Computed values

According to MACE-MPA-0 (machine-learned potential), InTiO3 (space group No. 221) has a V/N of 12 Å3/atom.
According to DFT (PBEsol), Ni3Cu3Sn2 (space group No. 187) has a V/N of 13 Å3/atom.
At the DFT (PBE) level, HfO2 (space group P42/nmc) shows a V/N of 11 Å3/atom. When HfO2 (P21/c) is measured, the volume is 11.53 Å³/atom (diffraction).
According to DFT (PBEsol), Cd2SiMoO7 (space group No. 8) (-3% uniaxial strain along [010]) has a V/N of 14 Å3/atom.
At the DFT (PBEsol) level, WTiNb2O8 (space group No. 6) (-0.5% uniaxial strain along [001]) shows a V/N of 11 Å3/atom.
At the DFT (PBEsol) level, ReFePt4Ga2 (space group No. 166) (remark: doubtful) shows a V/N of 15 Å3/atom.
At the PET-OMat-S (machine-learned potential) level, GeSi5N8 (space group Pm) (+0.75% biaxial strain in the (001) plane) shows a V/N of 11 Å3/atom.
According to PBE+D3(BJ), α-TiNBr (-1.5% biaxial strain in the (001) plane) has a V/N of 18 Å3/atom. In the lab, unstrained TiNBr (Pmmn) shows a volume of 18.26 Å³/atom (diffraction).
At the MACE-MPA-0 (machine-learned potential) level, InSbTe3 (space group Immm) (at 4 GPa) shows a V/N of 29 Å3/atom.
At the PBE+D3(BJ) level, SbVSe4 (space group No. 187) shows a V/N of 22 Å3/atom.
At the DFT (PBE) level, ZnGeSi2N4 (space group No. 82) (at 6 GPa) shows a V/N of 11 Å3/atom.
At the DFT (PBEsol) level, Cd2PbGeAs4 (space group No. 82) shows a V/N of 27 Å3/atom.
According to DFT (PBE), BaSrTi2O6 (space group Fm-3m) has a V/N of 13 Å3/atom.
According to PET-OMAD-S+D3(BJ) (machine-learned potential), ordered Hf0.8Zr0.2S0.4Se1.6 (space group No. 164) (at 3 GPa) has a V/N of 21 Å3/atom.
At the DFT (PBE) level, RuFeNiAl (space group No. 216) (+1.6% uniaxial strain along [111]) shows a V/N of 13 Å3/atom.
According to DFT (PBEsol), Nb2CrSe4 (space group No. 12) (+2% uniaxial strain along [100]) (remark: doubtful) has a V/N of 18 Å3/atom. Experimentally, unstrained Nb2CrSe4 (C2/m) has a volume of 19.17 Å³/atom (diffraction).
According to PET-MAD-S 1.6 (machine-learned potential), Hf2WTiO8 (space group No. 12) (+1.6% biaxial strain in the (010) plane) has a V/N of 12 Å3/atom.
According to DFT (PBE), ordered Sc0.5In0.5N (space group No. 12) (+1.6% biaxial strain in the (001) plane) has a V/N of 13 Å3/atom.
At the DFT-LDA level, Ge2SbPO (space group No. 8) (-1.5% biaxial strain in the (100) plane) shows a V/N of 21 Å3/atom.
At the PET-OMAD-S (machine-learned potential) level, Na2MgGeO4 (space group C2/m) (-3% biaxial strain in the (001) plane) shows a V/N of 10 Å3/atom.
According to DFT (PBEsol), Mo2ZrSi2 (space group I4/mmm) has a V/N of 16 Å3/atom.
According to PET-OMAD-S (machine-learned potential), ordered Hg0.5Cd0.5Se0.5Te0.5 (space group No. 25) has a V/N of 31 Å3/atom.
At the DFT (PBEsol) level, KNaAgI3 (space group Pmm2) shows a V/N of 38 Å3/atom.
According to DFT (r2SCAN), CsCl-type LaZn has a V/N of 26 Å3/atom. In experiments on LaZn (Pm-3m), the volume is 26.37 Å³/atom (diffraction).
According to DFT (PBEsol), Hf3NbO8 (space group No. 221) (-1.5% biaxial strain in the (001) plane) has a V/N of 10 Å3/atom.
According to r2SCAN+D3(BJ), Ru11Rh (space group No. 38) (+2.4% biaxial strain in the (010) plane) has a V/N of 14 Å3/atom.
At the PET-OMAD-S (machine-learned potential) level, rock-salt PbSe (-3% uniaxial strain along [111]) shows a V/N of 28 Å3/atom. As measured, unstrained PbSe (Fm-3m) has a volume of 28.71 Å³/atom (diffraction).
According to GFN1-xTB (tight binding), Mo3WS8 (space group Imm2) (+1% uniaxial strain along [100]) (remark: doubtful: it relaxed to a cell whose proportions differ from the given one's by over 8%) has a V/N of 18 Å3/atom.
According to DFT (PBE), VO2 (space group Pmc21) (+3% biaxial strain in the (001) plane) (remark: not the ground state) has a V/N of 11 Å3/atom. In the lab, unstrained VO2 (P21/c) shows a volume of 9.84 Å³/atom (diffraction).
At the DFT (PBEsol) level, CuAgCr2Ti2S8 (space group No. 44) shows a V/N of 18 Å3/atom.
At the DFT (PBEsol) level, K2TeOF4 (space group Cmcm) (at 4.5 GPa) shows a V/N of 15 Å3/atom. Measurements on K2TeOF4 (Cmcm) at ambient pressure find a volume of 17.95 Å³/atom (diffraction).
At the rev-vdW-DF2 level, Pb4SnSe4Te (space group No. 160) shows a V/N of 30 Å3/atom.